DFT (PBE) gives rhombohedral AgLiTaNbO₆ [R3, no. 146] ([0001] axis strained uniaxially by +1%) an energy relative to the unstrained cell of 0.514 meV/atom and a uniaxial stress, positive in tension of 1.599 GPa.
DFT (PBE) gives orthorhombic tantalum pentoxide [Pmmn, no. 59] (under biaxial strain of -0.5% in the (001) plane) a volume of 14.1 Å³ per atom. As measured, unstrained Ta2O5 (Pmmm) has a volume of 12.73 Å³/atom (diffraction).
MACE-MPA-0+D3(BJ) (machine-learned potential) gives orthorhombic Al₂SnO₅ [Pnma, no. 62] a lowest optical phonon at the zone centre (negative if imaginary) of -83.68 cm⁻¹.
SCAN predicts that AlGaN2 [P3m1] (remark: doubtful: it includes the strain energy of another functional's geometry) has a formation energy of -1.09 eV per atom.
GFN1-xTB (tight binding) gives Ge7Si5 [Cm] (-1.2% biaxial strain in the (001) plane) an energy relative to the unstrained cell of 2.773 meV/atom and a mean in-plane stress, positive in tension of -1.630 GPa.
AM05 predicts that wurtzite InN [P63mc] (-1.5% uniaxial strain along [0001]) has an energy relative to the unstrained cell of 1.933 meV/atom and a uniaxial stress, positive in tension of -2.524 GPa.
rev-vdW-DF2 predicts that orthorhombic boron nitride [Fmm2, no. 42] (under biaxial strain of -3.6% in the (010) plane) has a calculated smallest direct gap of 4.768 eV. Measurements on BN (hexagonal (layered), P63/mmc) find a smallest direct gap of 6.42 eV (film, 300 K, photocurrent excitation spectroscopy).
HSE06@PBE gives Ga8TeSe7 [P3m1] (-1.6% biaxial strain in the (0001) plane) a calculated smallest direct gap of 1.242 eV.
r2SCAN+rVV10 gives cubic palladium diselenide [Pa-3, no. 205] a density of states within about 0.4 eV of the Fermi level of 0.532 states/eV per atom, a shear modulus (Hill average) of 18.63 GPa, a Young's modulus (Hill average) of 52.56 GPa, an elastic constant C11 of 111.1 GPa, an elastic constant C12 of 91.02 GPa and an elastic constant C44 of 28.14 GPa.
r2SCAN meta-GGA gives trigonal HgZnSe₂ [P3m1, no. 156] an elastic constant C33 of 107.9 GPa, an elastic constant C44 of 16.80 GPa, a Poisson's ratio (Hill average) of 0.344, a longitudinal speed of sound in a polycrystal of 3.449 km/s, a transverse speed of sound in a polycrystal of 1.683 km/s and an elastic Debye temperature of 190.0 K.
DFT (PBE) predicts that Zn3WN4 [P21] (remark: doubtful: it includes the strain energy of another functional's geometry) has an energy relative to the Pmn21 order of 154.6 meV/atom.
LAK predicts that tetragonal GdYN₂ [P4/mmm, no. 123] has a largest spin moment on one atom of 6.724 μB.
DFT (PBEsol) gives tetragonal CeAg₂Ge₂ [I4/mmm, no. 139] a largest spin moment on one atom of 0.659 μB. In experiments on CeAg2Ge2 (I4/mmm), the ordered moment is 1.5 μB (for Ce).
RPBE predicts that tetragonal Zn₂SSe [P-4m2, no. 115] has a volume of 22.5 Å³ per atom.
DFT (PBE) gives monoclinic Ge₂BiSbTe₅ [Cm, no. 8] (under biaxial strain of +2% in the (010) plane) a lattice constant a of 14.06 Å, a lattice constant b of 6.152 Å, a lattice constant c of 9.924 Å, a density of 5.988 g/cm³, a mean distance to the nearest neighbour of 2.846 Å and a shortest distance from Te to its first shell of neighbours of 2.722 Å.
PET-MAD-S 1.6 (machine-learned potential) gives monoclinic InSb₃Se₂Te₄ [Cm, no. 8] a lowest optical phonon at the zone centre (negative if imaginary) of 36.68 cm⁻¹.